Computed values

- monoclinic LiNa2SbSeS3 in Cm, monoclinic: DFT (r2SCAN) lowest optical phonon at the zone centre (negative if imaginary) 44.10 cm⁻¹, mean electronic relative permittivity 4.543, long-wavelength refractive index (mean over directions) 2.131
- tetragonal Ag5Cu3 in P4/mmm, tetragonal, under uniaxial strain of +0.75% in the [110] direction: DFT (r2SCAN) lowest optical phonon at the zone centre (negative if imaginary) 49.70 cm⁻¹
- monoclinic Au4AgIn in C2/m, monoclinic, under uniaxial strain of +1.6% in the [001] direction: DFT (PBEsol) lowest optical phonon at the zone centre (negative if imaginary) 53.01 cm⁻¹
- rhombohedral Cd4SSe2Te in R3m, rhombohedral: Stillinger-Weber (force field) lowest optical phonon at the zone centre (negative if imaginary) 44.77 cm⁻¹
- tetragonal MoRh2Al in P4/mmm, tetragonal: PET-MAD-S 1.6 (machine-learned potential) lowest optical phonon at the zone centre (negative if imaginary) 124.1 cm⁻¹
- BaSrSeSO8 in P3m1, +1% biaxial strain in the (10-10) plane: DFT (PBEsol) lowest optical phonon at the zone centre (negative if imaginary) -55.53 cm⁻¹, mean electronic relative permittivity 2.585, long-wavelength refractive index (mean over directions) 1.608
- orthorhombic CaAg4P2 in Cmmm, orthorhombic, -1.6% (001) biaxial strain: hybrid DFT (HSE06) lowest optical phonon at the zone centre (negative if imaginary) 69.91 cm⁻¹
- rhombohedral YInS2 in R3m, rhombohedral: DFT (PBEsol) lowest optical phonon at the zone centre (negative if imaginary) 45.44 cm⁻¹
- hexagonal Ni2AgSn in P63/mmc, hexagonal: PET-OMat-S (machine-learned potential) lowest optical phonon at the zone centre (negative if imaginary) 68.32 cm⁻¹
- cubic Cu3SbS4 in P-43m, cubic, under uniaxial strain of -1.2% in the [111] direction: DFT (r2SCAN) lowest optical phonon at the zone centre (negative if imaginary) 74.29 cm⁻¹
- monoclinic HfSnPt2Se8 in P2/m, monoclinic, +2.4% [100] uniaxial strain, lateral dimensions fixed: rVV10 lowest optical phonon at the zone centre (negative if imaginary) -54.77 cm⁻¹
- tetragonal Zr2GaSb3 in P-4m2, tetragonal: HISS lowest optical phonon at the zone centre (negative if imaginary) 87.73 cm⁻¹
- Hf2TaAl in P4/mmm: MACE-MPA-0 (machine-learned potential) lowest optical phonon at the zone centre (negative if imaginary) 99.25 cm⁻¹
- Se in Cmme: DFT-LDA lowest optical phonon at the zone centre (negative if imaginary) 47.85 cm⁻¹
- tetragonal SrPdP in I41md, tetragonal, under uniaxial strain of -0.5% in the [100] direction: hybrid DFT (HSE06) lowest optical phonon at the zone centre (negative if imaginary) 93.03 cm⁻¹
- orthorhombic TaTiV2N4 in Pmm2, orthorhombic: DFT (PBEsol) lowest optical phonon at the zone centre (negative if imaginary) 207.3 cm⁻¹, electron-phonon coupling constant λ 0.291, electrons' mean free path at 300 K 4.489 nm
- rhombohedral ZrS2 in R-3m, rhombohedral, +1% (0001) biaxial strain: r2SCAN+D3(BJ) lowest optical phonon at the zone centre (negative if imaginary) 20.79 cm⁻¹
- tetragonal LaTiPt2Al in I-4m2, tetragonal: MACE-MPA-0 (machine-learned potential) lowest optical phonon at the zone centre (negative if imaginary) 71.45 cm⁻¹
- rhombohedral In5As4Sb in R3m, rhombohedral, under uniaxial strain of -1.5% in the [11-20] direction: DFT (r2SCAN) lowest optical phonon at the zone centre (negative if imaginary) 28.16 cm⁻¹
- tetragonal MgYScPt2 in I-4m2, tetragonal, +1% (001) biaxial strain: DFT (r2SCAN) lowest optical phonon at the zone centre (negative if imaginary) 57.70 cm⁻¹
- VNb in Cmmm: DFT (r2SCAN) lowest optical phonon at the zone centre (negative if imaginary) 138.5 cm⁻¹
- zinc blende ZnS in F-43m, cubic, +0.8% (110) biaxial strain: DFT (PBEsol) lowest optical phonon at the zone centre (negative if imaginary) 272.0 cm⁻¹, mean lattice thermal conductivity at 300 K 39.68 W/(m K), mean lattice thermal conductivity at 300 K with a single isotope of each element 45.13 W/(m K); vs lab value: unstrained ZnS (F-43m): thermal conductivity 27 W/(m K) (300 K)
- tetragonal Zn4SSe2Te in I-42m, tetragonal, -3% [001] uniaxial strain, lateral dimensions fixed: DFT (PBEsol) lowest optical phonon at the zone centre (negative if imaginary) 63.55 cm⁻¹, mean electronic relative permittivity 7.552, long-wavelength refractive index (mean over directions) 2.748
- tetragonal InAl3P2Sb2 in P-4m2, tetragonal, fixed InGa3P2Sb2 cell: DFT (PBEsol) lowest optical phonon at the zone centre (negative if imaginary) 52.88 cm⁻¹
- Cr2Mn in Cmcm: DFT (PBEsol) lowest optical phonon at the zone centre (negative if imaginary) 129.3 cm⁻¹
- monoclinic LiLa2NbO6 in P21/c, monoclinic, applied [001]–[010] shear of +4.5%: hybrid DFT (HSE06) lowest optical phonon at the zone centre (negative if imaginary) 63.83 cm⁻¹
- rhombohedral Zr2N in R-3m, rhombohedral: DFT (r2SCAN) lowest optical phonon at the zone centre (negative if imaginary) 157.9 cm⁻¹
- trigonal TlMgBiBr6 in P312, trigonal: DFT (r2SCAN) lowest optical phonon at the zone centre (negative if imaginary) 21.76 cm⁻¹
- rhombohedral Sr2TeBr2 in R-3m, rhombohedral, under uniaxial strain of +2.25% in the [0001] direction: rev-vdW-DF2 lowest optical phonon at the zone centre (negative if imaginary) 54.22 cm⁻¹
- trigonal Hf3S2Se2Te2 in P3m1, trigonal, -2.25% (0001) biaxial strain: r2SCAN+D3(BJ) lowest optical phonon at the zone centre (negative if imaginary) 16.87 cm⁻¹
- cubic SnS2 in Fd-3m, cubic: r2SCAN+D3(BJ) lowest optical phonon at the zone centre (negative if imaginary) 63.13 cm⁻¹, mean electronic relative permittivity 6.446, long-wavelength refractive index (mean over directions) 2.539, birefringence (extraordinary less ordinary index) 0.000; vs lab value: SnS2 (CdI2 type, P-3m1): size of the birefringence 0.69 (single crystal, at 690 nm); SnS2 (P-3m1): electronic permittivity 5.7 (along c, infrared reflectivity), refractive index 2.16 (along c)
- half-Heusler ZrPdSn, +1% (111) biaxial strain: PET-MAD-S 1.6 (machine-learned potential) lowest optical phonon at the zone centre (negative if imaginary) 169.0 cm⁻¹